Simulation summary

Task: estimate the WC result for In [I4/mmm, tetragonal].
Answer: mean density of states in a window of roughly ±0.2 eV centred on E_F 0.440 states/eV per atom and ⟨v_F⟩ 14.96 10⁵ m/s

Task: estimate the r²SCAN result for PdV4 [Fmmm, orthorhombic] (at 4 GPa).
Answer: unit-cell parameter a 3.077 Å, unit-cell parameter b 4.253 Å, c 20.34 Å, ρ_calc 7.743 g/cm^3, average nearest-neighbor distance 2.509 Å and shortest V nearest-neighbour distance 2.480 Å

Task: estimate the MS-PBEl result for Sn3ZrSe6Te2 [P3m1, trigonal] (at the lattice parameters of ZrPt3Se6Te2).
Answer: calculated energy gap 0.00 eV

Q: What does HSE give for SnAlLiSc [Pmmm, orthorhombic]?
A: The ΔH_f is -0.50 eV per atom.

Q: What does HSE give for GaZnF5 [Immm, orthorhombic] (-3% axial strain in the [100] direction)?
A: The calculated energy gap is 6.50 eV.

Task: estimate the GGA-PBEsol result for SnPb2SiP4 [I-4, tetragonal] (remark: doubtful: the gap is so narrow that the bands may be inverted).
Answer: average electron effective mass 0.20 m_e

Task: estimate the r²SCAN result for BaSrAg2AsSb [Imm2].
Answer: unit-cell parameter a 4.710 Å, unit-cell parameter b 17.74 Å, c 8.163 Å, ρ_calc 6.208 g/cm^3 and average nearest-neighbor distance 2.952 Å

Task: estimate the BLYP result for CoNiCu9Al [P3m1].
Answer: magnetic moment per atom 0.10 μB/atom

Q: What does r²SCAN give for Ti2NiFeO6 [R3, rhombohedral]?
A: The magnetic moment per atom is 0.60 μB/atom.

Q: What does GGA-PBEsol give for Ni4VZr2Si4 [Imm2, orthorhombic]?
A: The magnetic moment per atom is 0.07 μB/atom.

Task: estimate the GGA-PBEsol result for Pt6CrMo [P4/mmm, tetragonal] ((100) plane strained biaxially by +1%).
Answer: volume per atom 14.9 Å³/atom

Task: estimate the GGA-PBEsol result for RuMg2H6 [Fm-3m, cubic] (at 6 GPa).
Answer: calculated energy gap 3.04 eV

Task: estimate the HSE06+BSE result for ULi6O6 [R-3m, rhombohedral] (+1% axial strain in the [1-100] direction) (remark: doubtful).
Answer: binding energy E_bind of the lowest momentum-direct exciton 2.253 eV

Q: What does r²SCAN give for WCoSr2O6 [Fm-3m, cubic]?
A: The volume per atom is 12.4 Å³/atom.
Experiment gives WCoSr2O6 (P21/c) a volume of 12.39 Å³/atom (diffraction).

Task: estimate the SevenNet-l3i5 (machine-learned potential) result for Ti2In2O7 [C2/m, monoclinic] ((001) plane strained biaxially by +1%).
Answer: strain energy 1.510 meV per atom and half-trace of the in-plane stress tensor (compression negative) 1.692 GPa

Q: What does r²SCAN give for Zn7S5SeTe [R3m, rhombohedral]?
A: The m_h* (harmonic average over directions) is 0.327 m_e.